formula  symmetry  case  functional  result  lab value
Mo6MnFeAl4C4  Cm  +1.6% uniaxial strain along [010]  MACE-MPA-0 (machine-learned potential)  E_strained − E_unstrained 2.154 meV atom⁻¹; axial stress under uniaxial loading (tensile positive) 3.422 GPa  -
C7H9NO2S  P1  -  DD-RSH-CAM  computed minimum direct band gap 7.234 eV  -
Mo4TiGe3  I4/mmm  -  PBEsol  electronic DOS in a window of about ±0.2 eV centered on the Fermi energy 0.900 states/eV per atom  -
ordered Cd0.8Zn0.2O  R3m  4 GPa  HSE06  computed Eg 1.0 eV  Cd0.8Zn0.2O (alloy, Fm-3m): optical gap 2.52 eV (film, Optical gap)